Simulation summary

formula & space group & system & observed & theory & remark & result \\
\hline
Pb3VO4(PO4) & R3m & gap: HSE06 & - & the Bethe-Salpeter equation (on r²SCAN's bands) & - & binding energy of the lowest singlet exciton by the Bethe-Salpeter equation 0.891 eV; height of the first bright exciton above the lowest singlet 51 meV; separation of the lowest singlet from the first that isn't dark 51 meV; total oscillator strength of the first bright exciton 0.64 per nm³; best-polarised oscillator strength of the first bright exciton 1.0 per nm³; height of the lowest singlet exciton above the lowest triplet 286.2 meV \\
rhombohedral Sc7SrAs4S4 & R-3m, no. 166 & - & - & r2SCAN meta-GGA & - & surface energy of the lowest termination of the easiest face 0.62 J/m²; work function of the lowest termination of the easiest face 3.07 eV \\
monoclinic Nb2Se & C2/m, no. 12 & - & - & r2SCAN meta-GGA & - & formation energy -0.61 eV/atom \\
orthorhombic GeO & P212121, no. 19 & - & - & r2SCAN meta-GGA & - & volume 15.4 Å³/atom \\
tetragonal BiPd(001) surface & P4/nmm, no. 129 & - & - & optB86b-vdW & - & surface energy 0.47 J/m2 \\
rhombohedral SiB6CP6(11-26) surface & R3m, no. 160 & - & - & r²SCAN+rVV10 & may be polar & surface energy 2.61 J/m2 \\
orthorhombic La2OTe2 & Ibam, no. 72 & - & - & r2SCAN meta-GGA & - & bulk modulus 60 GPa \\
c-Zr3N4 & I-43d, no. 220 & - & volume 10.94 Å³/atom (diffraction) & r2SCAN meta-GGA & - & volume 11.1 Å³/atom \\
hexagonal RuBaO3 & P63/mmc, no. 194 & - & RuBaO3 (R-3m): volume 13.78 Å³/atom (diffraction) & r2SCAN meta-GGA & - & volume 14.0 Å³/atom \\
orthorhombic SnZn2GeN4 & Pmn21, no. 31 & - & - & r2SCAN meta-GGA & - & volume 12.3 Å³/atom \\
CoIr2B2 & R-3m & - & - & r2SCAN meta-GGA & - & density 14.58 g/cm³; states at Fermi level 0.44 per eV per atom \\
ThNbN3 & Pnma & - & - & HSE06 hybrid DFT & - & calculated least direct gap 1.17 eV; calculated band gap with spin-orbit coupling 1.11 eV; density 9.41 g/cm³; energy above competing phases 13 meV/atom \\
monoclinic Cu7PbCa8F32 & P2, no. 3 & - & - & r²SCAN+U & - & calculated band gap 2.79 eV \\
monoclinic Mg2NaCs11Ge16 & P21, no. 4 & - & - & r2SCAN meta-GGA & - & energy above competing phases 29 meV/atom \\
tetragonal Ga8CuLi7S16 & P-4, no. 81 & - & - & HSE06 hybrid DFT & - & calculated band gap 3.49 eV \\
rhombohedral Pt6La & R-3m, no. 166 & face: (0 0 1) & - & a learned potential, on slabs that it relaxed and DFT didn't & - & mean surface energy of the equilibrium shape, from slabs that a learned potential relaxed and DFT didn't 1.99 J/m²; share of the equilibrium shape on its main form of face, from slabs that a learned potential relaxed and DFT didn't 21 %; flatness of the equilibrium shape, from slabs that a learned potential relaxed and DFT didn't 1.07; elongation of the equilibrium shape, from slabs that a learned potential relaxed and DFT didn't 1; sphericity of the equilibrium shape, from slabs that a learned potential relaxed and DFT didn't 0.96; share of the equilibrium shape on {001}, from slabs that a learned potential relaxed and DFT didn't 21 % \\